Calculated properties

orthorhombic K2 Pd1 Se2 [Cmc2₁] / hybrid DFT (HSE06) / calculated band gap: 1.99 eV
monoclinic Cd2 I6 Li1 Na1 [Cm] / PET-MAD-S 1.6 (machine-learned potential) / bulk modulus: 14 GPa
tetragonal Al1 Ga2 Zr1 [P4/mmm] / MS-B86bl (remark: doubtful) / mean Fermi velocity: 6.942 10⁵ m/s
gamma-CuI [F-43m], at 0.5 GPa / DFT (LDA) / bulk modulus: 59 GPa; vs measured: CuI (F-43m): bulk modulus 36.6 GPa (powder, high-pressure neutron diffraction)
tetragonal As1 Ca1 Ge1 Ru2 [I4mm], +0.5% biaxial strain in the (100) plane / hybrid DFT (HSE06) / calculated band gap: 0.00 eV
BaAu2Ga [R-3m], on the lattice of BaCu2Ga / DFT (LDA) / density of states within about 0.2 eV of the Fermi level: 0.466 states/eV per atom / mean Fermi velocity: 7.025 10⁵ m/s
Cu3Sn [P63/mmc], +2% biaxial strain in the (0001) plane, other dimensions held / DFT (r2SCAN) / density of states within about 0.2 eV of the Fermi level: 0.284 states/eV per atom / energy relative to the unstrained cell: 8.417 meV/atom / mean in-plane stress, positive in tension: 4.540 GPa
IBr3Cl4 [Pm] / rVV10 / bulk modulus: 13 GPa